Simulation summary

When Ta2O5 (Cmmm) (-1% biaxial strain in the (010) plane) is calculated with DFT-PBEsol (remark: doubtful), the mean electron effective mass is 0.38 m_e.

We ran DFT-PBEsol on Zn3InGaO6 (#160) (biaxial ε∥ = +3.6%, (0001) plane) (remark: doubtful: the differences between the cells may be largely numerical noise or rounding) and found that its mean electron effective mass is 0.17 m_e. In experiments on unstrained Zn3InGaO6 (R-3m), the electron mass is 0.2 m_e (Seebeck coefficient against carrier density).

We ran GLLB-SC on InGaAl2P4 (#6) (uniaxial strain ε = +1.5% along [010]) and found that its mean electron effective mass is 0.31 m_e.

We ran r2SCAN+D4 on ZnI2 (P42/nmc) and found that its mean electron effective mass is 0.26 m_e.

When Ge4S2SeTe (#6) is calculated with GLLB-SC, the mean electron effective mass is 0.18 m_e.

When WMoS2Se2 (#6) (biaxial ε∥ = +1%, (001) plane) is calculated with PBE+D3(BJ) (remark: doubtful), the mean electron effective mass is 0.57 m_e.

We ran WC on Ba3WO6 (#148) and found that its mean electron effective mass is 1.00 m_e.

We ran GLLB-SC on CuBS2 (I-42d) (+1.2% biaxial strain in the (001) plane) and found that its mean electron effective mass is 0.42 m_e.

We ran PW91 on KTlBr2 (#164) and found that its mean electron effective mass is 0.38 m_e.

When SrPbTi2O6 (Fm-3m) (-0.75% uniaxial strain along [111]) is calculated with DFT-PBE, the mean electron effective mass is 0.64 m_e.

We ran DFT-r2SCAN on SrZnO2 (#62) and found that its mean electron effective mass is 0.34 m_e.

When AsI3 (#148) is calculated with DFT (LDA), the mean electron effective mass is 0.65 m_e.

We ran DFT-PBE on Cs2NaAuCl6 (#139) (biaxial ε∥ = -1.2%, (110) plane) and found that its mean electron effective mass is 1.68 m_e.

We ran DFT-PBE on NaZnHBr2 (#47) (5 GPa) and found that its mean electron effective mass is 0.63 m_e.

When hexagonal perovskite CsMgCl3 is calculated with r2SCAN+rVV10, the mean electron effective mass is 0.37 m_e.

When ferroelectric LiNbO3 (R3c) (-1.5% biaxial strain in the (0001) plane) is calculated with DFT-PBE (remark: doubtful), the mean electron effective mass is 1.15 m_e.

When BaPb2S3 (#164) is calculated with GLLB-SC, the mean electron effective mass is 0.30 m_e.

We ran DFT-PBEsol on PbHfO3 (#38) (biaxial ε∥ = -1.2%, (100) plane) and found that its mean electron effective mass is 0.32 m_e.

We ran DFT-PBEsol on Ga4Al2P5Sb (#8) (biaxial ε∥ = -1.6%, (010) plane) and found that its mean electron effective mass is 0.39 m_e.

We ran DFT (LDA) on MoSeS (#164) (biaxial ε∥ = -1.6%, (0001) plane) (remark: doubtful) and found that its mean electron effective mass is 0.56 m_e.

We ran DFT-PBEsol on Na2ZnO2 (#72) and found that its mean electron effective mass is 0.29 m_e.

We ran DFT (LDA) on ZrTi3O8 (#8) (remark: doubtful) and found that its mean electron effective mass is 1.99 m_e.

When Tl6SiGeF14 (#65) (1.5 GPa) is calculated with LAK, the mean electron effective mass is 0.49 m_e.

When LiBiHf2O6 (#12) is calculated with DFT-PBE, the mean electron effective mass is 1.57 m_e.

We ran DFT (LDA) on CuSbCl4 (P2/m) and found that its mean electron effective mass is 0.64 m_e.

We ran DFT-PBEsol on Y2Cl3Br3 (#6) (remark: doubtful) and found that its mean electron effective mass is 1.60 m_e.

We ran DFT-PBEsol on a two-dimensional crystal of WMoO6 (under an in-plane biaxial strain of +2%) and found that its mean electron effective mass is 0.63 m_e.

When tetragonal PbTiO3 (P4mm) (-1.6% biaxial strain in the (110) plane) is calculated with PBE+U (remark: doubtful), the mean electron effective mass is 0.90 m_e.

When a two-dimensional crystal of WTe2 (-1.5% uniaxial strain along the shortest lattice vector) is calculated with SCAN, the mean electron effective mass is 0.29 m_e.

We ran GLLB-SC on a sheet of SnBiSbTe4 (-3% biaxial strain in its plane) (remark: doubtful) and found that its mean electron effective mass is 0.13 m_e.

We ran DFT (LDA) on WMo3S8 (Imm2) (remark: doubtful) and found that its mean electron effective mass is 0.55 m_e.

We ran WC on Ta3SbN4O4 (#8) and found that its mean electron effective mass is 1.56 m_e.